Calculated properties

Task: estimate the PET-OMAD-S+D3(BJ) (machine-learned potential) result for orthorhombic GaCuAsBr (I2_12_12_1) (-2.25% uniaxial deformation along [100]).
Answer: average volume per atom 22.1 A^3/atom

Task: estimate the optB88-vdW result for hexagonal ZnIn2S4 (ZIS) (P6_3mc) (-3% uniaxial deformation along [1-100]).
Answer: average volume per atom 23.6 A^3/atom
Measurements on unstrained ZnIn2S4 (P63mc) find a volume of 22.63 Å³/atom (diffraction).

Task: estimate the PBE result for monoclinic C2SiN4 (Cc).
Answer: average volume per atom 7.6 A^3/atom

Task: estimate the PET-OMat-S (machine-learned potential) result for tetragonal tin cadmium phosphide (Sn2CdP2) (P4mm) (at a pressure of 10 GPa).
Answer: average volume per atom 24.1 A^3/atom

Q: What does PBEsol give for WSiC2 (P63mc)?
A: The average volume per atom is 11.5 A^3/atom.

Task: estimate the EAM (force field) result for orthorhombic Ta-W compound TaW2 (Fmmm) (-1.2% uniaxial deformation along [001]).
Answer: average volume per atom 16.4 A^3/atom

Q: What does PBE give for rhombohedral Ga3LaB4O12 (R32)?
A: The average volume per atom is 10.3 A^3/atom.

Task: estimate the PBE result for rhombohedral ordered In0.5Al0.5As0.5Sb0.5 (R3m).
Answer: average volume per atom 29.6 A^3/atom

Task: estimate the PET-OMAD-S (machine-learned potential) result for monoclinic titanium iron oxide (Ti4Fe2O) (C2/m) (+0.5% isotropic strain within the (001) plane).
Answer: average volume per atom 12.8 A^3/atom
As measured, unstrained Ti4Fe2O (Fd-3m) has a volume of 12.82 Å³/atom (diffraction).

Q: What does r2SCAN+rVV10 give for cubic Mg-Al compound Mg3Al (Pm-3m)?
A: The average volume per atom is 20.6 A^3/atom.

Task: estimate the PBE result for rhombohedral Ni-Cu-Al compound NiCuAl2 (R3m).
Answer: average volume per atom 13.6 A^3/atom

Q: What does PBE give for rhombohedral magnesium cadmium zinc oxide (MgCd2Zn3O6) (R3)?
A: The average volume per atom is 13.8 A^3/atom.

Q: What does PBEsol give for zircon-type LuVO4 (I41/amd)?
A: The average volume per atom is 12.7 A^3/atom.
Measurements on it find a volume of 12.80 Å³/atom (298 K, diffraction).

Task: estimate the PET-OMAD-S (machine-learned potential) result for monoclinic ordered NbAs0.25P0.75 (C2).
Answer: average volume per atom 16.0 A^3/atom

Task: estimate the PBE+U result for monoclinic europium cadmium arsenide (Eu2Cd2As3) (C2/m).
Answer: average volume per atom 26.4 A^3/atom
Experiment gives Eu2Cd2As3 (C2/m) a volume of 25.76 Å³/atom (300 K, diffraction).

Q: What does PBEsol give for monoclinic BaS2 (barium disulfide) (C2/c)?
A: The average volume per atom is 28.2 A^3/atom.
As measured, BaS2 (C2/c) has a volume of 29.04 Å³/atom (diffraction).